Calculated properties

| compound | space group | system | functional | remark | result | expt. |
|---|---|---|---|---|---|---|
| Ba2SnTiO6 | Fm-3m | - | GGA-PBEsol | without LO-TO splitting | highest phonon wavenumber at q = 0 (without LO–TO splitting) 751 cm^-1 | - |
| CdZnNb2S7 | C2 | -1.5% biaxial strain in the (001) plane | GGA-PBEsol | - | a-axis lattice constant 7.349 Å; unit cell dimension b 10.60 Å; c lattice constant 6.503 Å; ρ 3.890 g/cm^3; ⟨d$_{NN}$⟩ 2.287 Å; shortest S nearest-neighbour distance 2.198 Å | - |
| orthorhombic Hf$_3$Zn intermetallic | Pmm2, orthorhombic | - | r²SCAN | - | N(E) within ~0.2 eV of E$_F$ 0.746 states/eV per atom; Fermi-surface average of v$_F$ 2.297 10⁵ m/s | - |
| rhombohedral InAl$_2$GaS$_6$ (indium aluminum gallium sulfide) | R3, rhombohedral | +3.6% biaxial strain parallel to (11-20), zero out-of-plane strain | revPBE | - | CBM effective mass 0.13 m₀ | - |
| monoclinic Cd$_7$MgSe$_3$Te$_5$ | Cm, monoclinic | uniaxial [010] strain of -0.5% | GGA-PBE | - | strain energy per atom 0.109 meV per atom; uniaxial stress (tension positive) -0.195 GPa | - |
| tetragonal Pt$_2$NCl | P-4m2, tetragonal | +1.6% isotropic strain within the (001) plane | PET-OMat-S (machine-learned potential) | without LO-TO splitting | highest phonon wavenumber at q = 0 (without LO–TO splitting) 703 cm^-1 | - |
| M'-yttrium tantalate | P2/c, monoclinic | +0.8% isotropic strain within the (001) plane | GGA-PBE | - | static relative permittivity 20.1 | - |
| trigonal IrRh$_2$ intermetallic | P-3m1, trigonal | -1.6% isotropic strain within the (0001) plane | PET-MAD-S 1.6 (machine-learned potential) | - | strain energy per atom 13.79 meV per atom; average in-plane stress (tensile positive) -10.33 GPa | - |
| B1 silver chloride | - | - | LDA | without LO-TO splitting | highest phonon wavenumber at q = 0 (without LO–TO splitting) 132 cm^-1 | highest zone-centre phonon = 119 cm⁻¹ (25 K, far-infrared reflection) |
| tetragonal SiZr$_2$TiO$_8$ | P-4m2, tetragonal | - | GGA-PBE | doubtful | orientationally averaged effective hole mass (harmonic average) 1.241 m₀ | - |
| CsLaNF | R3m | -3% uniaxial strain along [11-20] | PBE+D3(BJ) | - | volume 22.3 Å^3/atom | - |
| GaCu2 | I4/mmm | - | r²SCAN | - | volume 12.6 Å^3/atom | - |